## trigonal In$_{4}$Nb$_{2}$O$_{7}$ (space group P$\bar{3}$m1, No. 164)
r2SCAN results
heat of formation: -1.89 eV per atom

## orthorhombic Mg$_{2}$PbP$_{2}$ (space group Pnma, No. 62)
r2SCAN results
heat of formation: -0.49 eV per atom

## hexagonal ordered W$_{0.5}$Mo$_{0.5}$Te$_{2}$ (space group P$\bar{6}$m2, No. 187)
HSE06+D3 results
heat of formation: -0.23 eV per atom

## monoclinic SbSeI (space group C2/m, No. 12)
r2SCAN results
heat of formation: -0.35 eV per atom
measured: SbSeI (Pnma): formation enthalpy = -77.31 kJ/mol (powder, 298 K, electromotive force)

## Cs2KSbCl6 (space group Fm-3m)
r2SCAN+rVV10 results
heat of formation: -1.87 eV per atom

## half-Heusler ScPdBi (space group F-43m)
r2SCAN results
heat of formation: -0.91 eV per atom

## hexagonal InAlO$_{3}$ (space group P6$_{3}$/mmc, No. 194)
r2SCAN results
heat of formation: -2.55 eV per atom

## cubic Lu$_{2}$SnTe$_{4}$ (space group Fd$\bar{3}$m, No. 227)
r2SCAN+rVV10 results
heat of formation: -1.08 eV per atom

## Cu2ZrBr3Cl3 (space group R3)
r2SCAN+D4 results
heat of formation: -1.23 eV per atom

## orthorhombic CaGaSn (space group Pnma, No. 62)
r2SCAN results
heat of formation: -0.51 eV per atom

## rhombohedral Li$_{2}$PdAg$_{2}$ (space group R$\bar{3}$m, No. 166)
r2SCAN results
heat of formation: -0.21 eV per atom

## monoclinic InGa$_{2}$Se$_{3}$ (space group C2/c, No. 15)
r2SCAN+rVV10 results
heat of formation: -0.66 eV per atom

## trigonal MgPd$_{2}$In$_{2}$ (space group P$\bar{3}$m1, No. 164)
r2SCAN results
heat of formation: -0.62 eV per atom

## Tc3B4C (space group P-6m2)
r2SCAN results
heat of formation: -0.30 eV per atom

## orthorhombic AgZn (space group Pnma, No. 62)
r2SCAN results
heat of formation: -0.03 eV per atom
measured: AgZn (Pm-3m): formation enthalpy = -13 kJ/mol

## tetragonal ThHSe (space group P4/nmm, No. 129)
r2SCAN+rVV10 results
heat of formation: -1.33 eV per atom

## UBe16C9 (space group R-3m)
r2SCAN results
heat of formation: -0.27 eV per atom

## trigonal La$_{3}$Mg$_{2}$In (space group P$\bar{3}$m1, No. 164)
r2SCAN results
heat of formation: -0.31 eV per atom

## rhombohedral Sr$_{2}$CuO$_{2}$Cl (space group R$\bar{3}$m, No. 166)
r2SCAN results
heat of formation: -2.38 eV per atom

## monoclinic NaCa$_{2}$ScO$_{4}$ (space group Cm, No. 8)
r2SCAN+rVV10 results
heat of formation: -3.19 eV per atom

## orthorhombic Sr$_{3}$P$_{4}$ (space group Fdd2, No. 43)
r2SCAN+rVV10 results
heat of formation: -1.16 eV per atom

## IrPd6Pt9P2 (space group C2/m)
r2SCAN results
heat of formation: -0.18 eV per atom

## γ-CuBr (space group F-43m)
r2SCAN results
heat of formation: -0.33 eV per atom
measured: formation enthalpy = -104.6 kJ/mol (298 K)

## orthorhombic Pd$_{2}$PtH$_{2}$ (space group Immm, No. 71)
r2SCAN results
heat of formation: -0.01 eV per atom